| Formula | Symmetry | Case | Theory | Remark | Result | experimental value |
|---|---|---|---|---|---|---|
| NiMgO₃ | R3̄, no. 148 | - | PET-OMAD-S (machine-learned potential) | - | single-crystal elastic constant C44 92.99 GPa; ν_H 0.280; longitudinal sound velocity v_l (polycrystalline) 7.917 km/s; polycrystalline transverse sound velocity 4.379 km/s; Debye temperature from elastic constants 690.1 K | - |
| Ga₂Ag₂SeTe₃ | C2, no. 5 | - | r2SCANh | - | calculated band-gap energy 1.23 eV | - |
| InLaO | P4/nmm, no. 129 | - | HSE06 | doubtful | electronic density of states near the Fermi level (within about 0.2 eV) 0.355 states/eV per atom | - |
| ordered In₀.₂₅Al₀.₇₅Te | P6₃mc, no. 186 | As replacing Te (site 1 of 4), 1 in 24 | r2SCAN+D3(BJ) | - | substitutional energy 0.87 eV | - |
| TiSi₃O₈ | P3, no. 143 | S replacing O (site 3 of 4), 1 in 24 | MACE-MPA-0 (machine-learned potential) | - | substitutional energy 3.49 eV | - |
| RhIr₂ | I4/mmm, no. 139 | (1 0 0) surface plane, 6.7 Å film | r²SCAN | - | work function Φ 4.67 eV | - |
| AgTeF₆ | Fm3̄m, no. 225 | - | HSE06 | doubtful: it includes the strain energy of another functional's geometry | formation energy -1.78 eV atom⁻¹ | - |
| Al₅Cu₃Ag₂ | Cm, no. 8 | Pt replacing Ag (12-fold site), 16.7% Pt | PBEsol | - | electronic density of states near the Fermi level (within about 0.4 eV) 0.212 states/eV per atom | - |
| Ru₂LaBa₃O₉ | P6₃/mmc, no. 194 | - | HSE06 | - | calculated largest energy gap near the Fermi level 1.390 eV; calculated HOMO-LUMO gap 1.390 eV; highest spin moment of any atom 1.607 μB | ordered moment 1.3 μB (6-layer polytype, for Ru, 1.5 K, neutron powder diffraction) |
| CuGaTe2 | P3m1 | - | r²SCAN | - | single-crystal elastic constant C33 110.5 GPa; single-crystal elastic constant C44 19.18 GPa; ν_H 0.315; longitudinal sound velocity v_l (polycrystalline) 3.696 km/s; polycrystalline transverse sound velocity 1.921 km/s; Debye temperature from elastic constants 211.9 K | CuGaTe2 (I-42d): longitudinal speed of sound 3.985 km/s (polycrystal, ultrasonic pulse-echo), transverse speed of sound 2.072 km/s, Debye temperature 229 K (from elastic constants, from speeds of sound) |
| MnB2SnO6 | R-3 | Si substituting for B, 1 in 8 | PBEsol+DMFT | - | long-time d-shell moment in the paramagnet (maximum over sites) 4.870 μB; largest instantaneous d-shell magnetic moment 4.883 μB | - |
| La₂S₂Po | P3̄m1, no. 164 | - | revTPSS | doubtful: it includes the strain energy of another functional's geometry | formation energy -1.98 eV atom⁻¹ | - |
| Na₄Rb₂AsP | Pmm2, no. 25 | - | HSE12s | - | atomic volume 30.8 Å³/atom | - |
| Al₃RhMg₂ | P6₃/mmc, no. 194 | (101̄0) surface plane, 13.6 Å film | HSE06 | - | work function Φ 3.82 eV | - |
| Zr4NiGe | I422 | - | PBEsol | - | electronic density of states near the Fermi level (within about 0.4 eV) 1.094 states/eV per atom | - |
| Al₂In₃AsSb₄ | Imm2, no. 44 | neutral Sb on the In site (site 3 of 3), 30-atom cell, from the pure elements | r²SCAN | - | formation enthalpy 1.86 eV | - |
| CaPt2AlGe | P4/nmm | (100) surface, 8.2 Å film | MACE-MPA-0 (machine-learned potential) | - | surface energy per unit area 0.96 J m-2 | - |
| Co3In2O8 | C2/m | - | PBEsol | - | longitudinal sound velocity v_l (polycrystalline) 6.561 km/s; polycrystalline transverse sound velocity 3.242 km/s; Debye temperature from elastic constants 497.0 K | - |
| Al₃Ga₃InN₇ | R3m, no. 160 | neutral Ga monovacancy (site 1 of 3), 42-atom cell, from the pure elements | SevenNet-l3i5+D3(BJ) (machine-learned potential) | - | formation enthalpy 7.39 eV | - |
| CaIrPtSi2 | Cmme | Ru substituting for Ir, 1 in 6 | HSE06 | - | electronic density of states near the Fermi level (within about 0.4 eV) 0.305 states/eV per atom | - |
| InGeTe₂ | R3̄m, no. 166 | (112̄0) surface plane, 8.5 Å film | r²SCAN | - | work function Φ 4.53 eV | - |
| HgCu₂SiS₄ | Pmn2₁, no. 31 | - | r²SCAN | - | unit-cell edge length a 7.610 Å; b 6.448 Å; unit-cell edge length c 6.265 Å | a = 7.592, b = 6.484, c = 6.269 Å (cell quoted from ICSD entry 627928, on the paper's own axes) |
| alpha-AgGaO2 | R-3m | Al substituting for Ag, 1 in 7 | r²SCAN | - | substitutional energy -0.74 eV | - |
| SnCaSr₂Te₄ | P2/m, no. 10 | Al replacing Sn, 1 in 4 | vdW-DF | doubtful: it includes the strain energy of another functional's geometry | substitutional energy 0.79 eV | - |
| Al₄GaInSb₄As₂ | Cm, no. 8 | - | r²SCAN | - | formation energy -0.31 eV atom⁻¹ | - |
| Ni₅Cr | P4/mmm, no. 123 | (1 0 1) surface plane, 9.5 Å film | HSE12 | doubtful | work function Φ 4.22 eV | - |
| In₅Rh₂ | C2/m, no. 12 | - | r²SCAN | - | unit-cell edge length a 9.624 Å; b 4.102 Å; unit-cell edge length c 7.894 Å; density 9.098 g/cm^3; avg. NN distance r_NN 2.729 Å; lattice parameter β (conventional cell) 114.0 deg | - |
| CdZn3S3Se | Cm | (010) surface, 5.9 Å film | HSE06 | - | conduction band minimum below the vacuum level 3.33 eV | - |
| Ra2MgF6 | I4/mmm | - | PBEsol | doubtful | hole effective mass (harmonic mean over directions) 2.999 m₀ | - |
| Al₂LaBaGe₂ | P3̄m1, no. 164 | - | r²SCAN | - | formation energy -0.67 eV atom⁻¹ | - |
| V₅Si | Cmmm, no. 65 | (0 1 0) surface plane, 18.3 Å film | HSE12s | - | electronic density of states near the Fermi level (within about 0.2 eV) 0.597 states/eV per atom | - |
| GaRhLa | P6₃/mmc, no. 194 | - | r2SCAN+SOC | - | electronic density of states near the Fermi level (within about 0.2 eV) 0.670 states/eV per atom | - |